First-principles data

1. TaNbCN (space group R3m), (11-20) surface, 7.8 Å film: DFT-PBE (remark: doubtful: it includes the strain energy of another functional's geometry) γ_surf 2.80 J/m²
2. I1 O3 (space group P-1), 2D slab, number of layers: 1: PBE+D3(BJ) mean nearest-neighbor separation 1.870 Å, thickness excluding van der Waals radii 2.528 Å, a 8.886 Å, b-axis lattice constant 10.38 Å
3. ordered SrTe0.75S0.25 (space group Pm-3m): r2SCAN0 calculated VBM–CBM gap 3.52 eV
4. N3 Ti2 Zr1 (space group P-3m1), neutral Zr_Ti, 24-atom supercell, elemental reference states: DFT-PBEsol formation energy 0.25 eV
5. Nb1 Ru2 Ti1 (space group Fm-3m): SevenNet-0 (machine-learned potential) ΔHf -0.49 eV atom⁻¹
6. C2 K2 Pd1 (space group P-3m1), neutral C_i, 30-atom supercell, elemental reference states: SevenNet-l3i5 (machine-learned potential) formation energy 2.93 eV
7. Ga1 P1(110) surface, 3.8 Å thick film: PBE+D4 electron affinity 3.73 eV; vs measured: electron affinity = 3.45 eV (single crystal, (110) face, cleaved surface, approximate preliminary value, photoemission)
8. Si2 Ta1 (space group P3112), Hf_Ta, 1 in every 9 substituted: DFT-r2SCAN a 4.798 Å, unit-cell parameter c 6.584 Å, average of the 10 shortest interatomic distances from the doping site 2.730 Å, per-atom volume change ΔV/V0 1.042 %
9. C2 Mo1 Si1 (space group P3m1), N_C (next to 4 Mo), 1 in every 16 substituted: revPBE (remark: doubtful: it includes the strain energy of another functional's geometry) ΔE_sub -1.44 eV
10. Cd3 Hg3 S1 Te5 (space group Cm): DFT (LDA) calculated energy gap between occupied and unoccupied states 0.016 eV
11. TlIn2SbS4 (space group I-42m): WC electron effective mass 0.35 m_e
12. Ba1 Hf1 Zn2 (space group P4/mmm), Zr_Hf, 1 in every 8 substituted: DFT-PBEsol a 3.434 Å, unit-cell parameter c 7.677 Å, average of the 8 shortest interatomic distances from the doping site 2.830 Å, per-atom volume change ΔV/V0 0.292 %
13. Al1 Cu1 In1 Mn1(110) surface (space group P4mm), 4.2 Å thick film: DFT-PBE mean nearest-neighbor separation 2.585 Å, film thickness (nucleus to nucleus) 2.502 Å, shortest interatomic distance 2.498 Å
14. Mg1 O1(110) surface, 18.0 Å thick film: HSEsol calculated VBM–CBM gap 3.52 eV; vs measured: bulk Mg1 O1 (Fm-3m): band gap = 7.8 eV
15. W(110) surface, 11.2 Å thick film: SCAN calculated VBM–CBM gap 0.00 eV; vs measured: bulk W (Im-3m): band gap = 0 eV (a metal, no gap)
16. C1 Ge1 Si4 (space group P3m1), neutral C_i, 24-atom supercell, elemental reference states: DFT-r2SCAN formation energy 2.58 eV
17. Ag1 Al2 Co1(110) surface (space group P4/mmm), 8.1 Å thick film: DFT (LDA) near-Fermi-level density of states (DOS, window half-width ≈ 0.2 eV) 0.496 states/eV per atom
18. Nb1 Pd1 S6 Ta1 (space group Cm): DFT-PBEsol near-Fermi-level density of states (DOS, window half-width ≈ 0.2 eV) 0.163 states/eV per atom
19. Pd1 Si2 Ti1(010) surface (space group P21/m), 3.5 Å thick film: DFT-PBE E_vac − EF 4.55 eV
20. zircon-type BNbO4(110) surface, 4.4 Å thick film: DFT (LDA) γ_surf 1.82 J/m²
21. Ga2 In1 Sb3(100) surface (space group I-4m2), 8.8 Å thick film: r2SCAN+rVV10 electron affinity 4.02 eV
22. Ta3MoSe8 (space group Cm): DFT (LDA) near-Fermi-level density of states (DOS, window half-width ≈ 0.4 eV) 0.602 states/eV per atom
23. Cd1 Ge1 Te4 Tl2 (space group I-42m), Pb_Tl, 12.5% Pb doping: DFT-PBEsol a 8.263 Å, unit-cell parameter c 6.991 Å, average of the 10 shortest interatomic distances from the doping site 3.475 Å, per-atom volume change ΔV/V0 -1.482 %
24. matlockite-type BaFCl (space group P4/nmm), neutral Cl vacancy, 24-atom cell, from the pure elements: DFT-r2SCAN formation energy 4.92 eV
25. Ni: DFT-PBEsol near-Fermi-level density of states (DOS, window half-width ≈ 0.2 eV) 1.648 states/eV per atom, ⟨vF⟩ 2.857 10⁵ m/s, spin polarization near the Fermi level -79.51 %, largest single-site spin moment (m_max) 0.628 μ_B; vs measured: ordered moment = 0.62 μB (for Ni, neutron scattering)
26. ordered InP0.8As0.2 (space group Imm2): DFT-PBE average volume per atom 26.9 Å3/atom
27. Ge1 Hf1 O8 Ti1 Zr1 (space group I-4): SevenNet-0 (machine-learned potential) bulk modulus K 200 GPa
28. alpha-SnS (space group Pnma), (110) surface, 7.6 Å film: DFT-PBE mean nearest-neighbor separation 2.598 Å, film thickness (nucleus to nucleus) 6.486 Å, shortest interatomic distance 2.548 Å
29. 1T-PdTe2(10-10) surface, 14.1 Å thick film: DFT-PBEsol near-Fermi-level density of states (DOS, window half-width ≈ 0.2 eV) 0.394 states/eV per atom
30. AgCuAl2O4 (space group P-6m2): vdW-DF-cx (remark: without LO-TO splitting) highest Γ-point phonon frequency 811 cm⁻¹
31. S1 Sb2 Se1 Te1 (space group R3m), 2D slab, N = 3 layers: r2SCAN+rVV10 (remark: doubtful) valence band maximum below the vacuum level 4.90 eV
32. ZrTiO4 (space group I-4m2): DFT-r2SCAN average volume per atom 12.9 Å3/atom